Nb$_2$MoNi intermetallic in Fm$\bar{3}$m, #225 | BEEF-vdW | volume: 15.9 Å³ per atom
CoNi$_2$Ga intermetallic in P4/mmm, #123 | PBEsol | net moment: 0.47 μB per atom
molybdenum tungsten germanide Mo$_2$WGe$_2$ in P4/mbm, #127, constrained to the Ti$_2$WGe$_2$ lattice | r2SCAN | mean distance to the nearest neighbour: 2.572 Å | mean distance from the Mo site to its 6 nearest neighbours: 2.628 Å
NiMn$_4$C$_2$As in P$\bar{6}$m2, #187 | r2SCAN | volume: 11.1 Å³ per atom
barium chromium oxide BaCr$_2$O$_5$ in Pmmn, #59, +3% [001] uniaxial strain | HSE06 | computed band gap: 2.82 eV
1T-palladium diselenide in P$\bar{3}$m1, #164 | MACE-MPA-0 (machine-learned potential) | volume: 20.4 Å³ per atom [measured: PdSe2 (Pbca): volume 21.20 Å³/atom (diffraction)]
Ba2ZnPBi in Cmc21, on the lattice of Ba2ZnAsBi | SG4 | density of states within about 0.2 eV of the Fermi level: 0.283 states/eV per atom
Be$_4$Cd$_2$Se$_3$Te$_3$ in P3m1, #156 | LDA (remark: doubtful: it includes the strain energy of another functional's geometry) | energy of formation: -0.43 eV per atom
monoclinic Cu2SiS3 in Cc, +1.5% biaxial strain in the (001) plane | r2SCAN | mean electron mass: 0.25 electron masses
Ta$_3$FeCo$_7$Sn intermetallic in R3m, #160 | PBEsol+DMFT | largest lasting moment of a d shell in the paramagnet: 0.939 μB | largest instantaneous moment of a d shell: 1.968 μB | mass enhancement of the quasiparticles: 1.572
zinc bismuth phosphide ZnBiP in P3m1, #156 | rVV10 | density of states within about 0.2 eV of the Fermi level: 0.407 states/eV per atom | mean Fermi velocity: 7.592 10⁵ m/s
Sc$_2$Se$_2$S in R3m, #160 | rev-vdW-DF2 | elastic constant C13: 13.15 GPa | elastic constant C33: 45.30 GPa | elastic constant C44: 10.34 GPa | Poisson's ratio (Hill average): 0.256
Au$_5$Zn$_4$Al intermetallic in P4/mmm, #123 | PET-OMAD-S (machine-learned potential) | energy of formation: -0.25 eV per atom
Rb2CoF6 in Fm-3m, -2.4% uniaxial strain along [001] | HSE06 | largest spin moment on one atom: 1.009 μB
W2V2CN3 in Cmmm | PBEsol | density of states within about 0.2 eV of the Fermi level: 0.686 states/eV per atom
aluminum indium antimonide AlIn$_2$Sb$_3$ in Imm2, #44, uniaxially strained by +2% along [100], zero transverse strain | PBEsol | density of states within about 0.4 eV of the Fermi level: 0.351 states/eV per atom | energy relative to the unstrained cell: 4.500 meV/atom | uniaxial stress, positive in tension: 2.747 GPa